First-principles data

compound  space group  system  experiment  theory  result
Ag3SbS4  I-42m  -  -  r2SCAN  calculated E_g^dir 0.50 eV
Co6NiRh  P-6m2, hexagonal  -  -  r2SCAN  magnetic moment per atom 1.5 Bohr magnetons per atom
GdYSe2S  Cmcm  -  -  r2SCAN+rVV10  theoretical density 5.86 g cm⁻³; E_hull (compound itself excluded from the hull) -13 meV per atom; cohesive energy per atom 5.69 eV/atom
Si4As2S11  Cm, monoclinic  -  -  HSE06  calculated VBM–CBM gap 3.3 eV
YCrO3 (yttrium chromite)  R3c, rhombohedral  -  YCrO3 (Pnma): density 5780 kg/m³, or 5.78 g/cm³  r2SCAN+U  theoretical density 5.65 g cm⁻³; E_hull (compound itself excluded from the hull) 56 meV per atom
MnCrO2  C2/c, monoclinic  -  -  r2SCAN  maximum local magnetic moment 4.04 μB; μ_0M_s 0.28 T; energetic preference for ferromagnetism over the lowest-lying alternative ordering -155 meV per magnetic atom
Mg3Ru5PdSn3  I-4m2, tetragonal  -  -  the RPA on formation and cohesion (on PBEsol's orbitals)  RPA cohesive energy 4.39 eV/atom
Cs4OI2  I4/mmm, tetragonal  -  -  PBE  theoretical density 3.85 g cm⁻³; E_hull (compound itself excluded from the hull) 26 meV per atom; cohesive energy per atom 2.56 eV/atom
NaLuTe2  R-3m  -  -  PBE  formation energy -1.3 eV/atom
Al3SbO6  P-3  -  -  r2SCAN+rVV10  calculated VBM–CBM gap 3.3 eV
CoFeF6  P21, monoclinic  -  -  r2SCAN+U  mean atomic volume 12 Å³/atom
CsMgPO4 (cesium magnesium phosphate)  P-3, trigonal  -  -  r2SCAN  magnetic moment per atom 0.0 Bohr magnetons per atom
vacancy-ordered double perovskite rubidium hexachlorostannate  Fm-3m, cubic  -  -  r2SCAN  magnetic moment per atom 0.0 Bohr magnetons per atom
Li2AuBi  P63/mmc  -  -  r2SCAN  formation energy -0.4 eV/atom
TmNi2Sn  Fm-3m, cubic  -  -  PBE  modulus of rigidity 35.5 GPa; Young's modulus of elasticity 97 GPa
Y3Th3O4Te10  Amm2  -  -  r2SCAN+rVV10  mean atomic volume 25 Å³/atom
La2(CN2)NI  Cmmm, orthorhombic  -  -  r2SCAN  mean atomic volume 20 Å³/atom
LiZnN  F-43m  -  volume 9.67 Å³/atom (diffraction)  HSE06  mean atomic volume 10 Å³/atom
AsCl3 (arsenic trichloride)  R-3, rhombohedral  -  -  r2SCAN+D4  mean atomic volume 31 Å³/atom
Ag2BaGeSe4  I222  -  band gap 1.57 eV (298 K, diffuse reflectance)  HSE06  calculated VBM–CBM gap 1.1 eV
K2CoF6  Fm-3m  element: K  -  the filling of voids (the only filling that fitted)  number of K atoms inserted per formula unit 1
CrMnGaC  P63mc  -  -  PBE  formation energy -0.1 eV/atom
Tl4MoO5  R3, rhombohedral  -  -  r2SCAN  mean atomic volume 26 Å³/atom
K2Cu9S8  Pmm2  no spin  -  r2SCAN  formation energy -0.5 eV/atom